DFT results

compound; space group; case; measured; functional; volume [Å³/atom]
Li2VCoAs2; P-4m2; -; -; PBE; 15.3
Sr2FeO4; I4/mmm; -; -; r2SCAN+U; 13.2
Na10Ba2O7; Cm; -; -; PBEsol; 16.4
CrTiO4; P2/c; -; -; PBE; 10.0
LuAuIn; P-62m; -; -; r2SCAN; 21.8
RbMo2F7; I4/mmm; -; -; r2SCAN+U; 13.9
BeNi3S4; P-4m2; -; -; r2SCAN; 15.4
Ra3FeO5; I4/mcm; -; -; r2SCAN; 18.7
LaSbAs; Cmce; -; -; r2SCAN+rVV10; 27.5
NaLi2Cu3O6; C2/m; -; -; r2SCAN; 10.0
EuNbN2; Fd-3m; -; -; r2SCAN; 12.8
Sm3CBi; Pm-3m; spin-restricted; -; r2SCAN; 25.6
Tl3AgSe2; P2_1/c; -; -; r2SCAN+rVV10; 27.4
SrFe2AsN; Cmcm; -; -; r2SCAN; 15.6
Rb5Tl2In2I9; Immm; -; -; r2SCAN; 47.3
alpha-FeSO4; Cmcm; -; FeSO4 (Pnma): volume = 11.81 Å³/atom (293 K, diffraction); r2SCAN; 11.5
Ni5BSe2; I4/mcm; -; -; PBE; 12.3
RaBaTh2O6; Pmn2_1; -; -; HSE06; 18.5
Li2MnF6; Im-3; -; Li2MnF6 (P-3m1): volume = 10.44 Å³/atom (diffraction); r2SCAN; 36.9
NiRh3As2; P-4m2; -; -; PBE; 14.2
NaYHg2O4; C2/m; -; -; r2SCAN; 16.0
Cs3BiTe3; Cmc21; -; -; PBE; 57.5
K2LiInSb2; Ibam; -; -; PBE; 32.8
RbLuBeF6; P2_1/m; -; -; r2SCAN; 13.3
Ta2W3C4; P63/mmc; -; -; r2SCAN; 11.4
Mn4Sb3As; P-6m2; -; -; r2SCAN; 20.7
Ca3(CN2)Te2; C2/m; -; -; r2SCAN+rVV10; 22.9
AcZnGe; P-6m2; -; -; r2SCAN+rVV10; 24.9
AgPb2BS4; I-42m; -; -; r2SCAN+rVV10; 20.6
KAu3S2; R-3m; -; -; HSEsol; 31.7
Ac2Au2In; P4/mbm; -; -; r2SCAN; 29.3
LiAlHf2N4; I-4m2; spin-restricted; -; r2SCAN; 10.4